{"compound": "SnRh6Cr5", "space_group": "Immm, no. 71", "method": "r²SCAN", "volume [Å³ per atom]": 14}
{"compound": "CrCm2N4", "space_group": "Pnma, no. 62", "method": "r²SCAN", "volume [Å³ per atom]": 13}
{"compound": "Fe6B2P", "space_group": "Immm, no. 71", "method": "r²SCAN", "volume [Å³ per atom]": 10}
{"compound": "orthorhombic K3SbS4", "method": "r2SCAN+rVV10", "volume [Å³ per atom]": 28, "experiment": "volume 29.12 Å³/atom (diffraction)"}
{"compound": "GaAu2Ba8", "space_group": "Cm, no. 8", "method": "r²SCAN", "volume [Å³ per atom]": 48}
{"compound": "Ga8Ni4Ca", "space_group": "I4/mmm, no. 139", "method": "r²SCAN", "volume [Å³ per atom]": 14}
{"compound": "MoNb6Ti2", "space_group": "P-1, no. 2", "method": "r²SCAN", "volume [Å³ per atom]": 17}
{"compound": "GaCoY2", "space_group": "Amm2, no. 38", "method": "r²SCAN", "volume [Å³ per atom]": 22}
{"compound": "TiMn9O20", "space_group": "C2/m, no. 12", "method": "r2SCAN+U", "volume [Å³ per atom]": 11}
{"compound": "SrCa2Ir", "space_group": "Cmcm", "method": "r²SCAN", "volume [Å³ per atom]": 31}
{"compound": "PuK5O5", "space_group": "C2/c, no. 15", "method": "r2SCAN+U", "volume [Å³ per atom]": 20}
{"compound": "NaCo2FeF8", "space_group": "Cmmm", "method": "r2SCAN+U", "volume [Å³ per atom]": 12}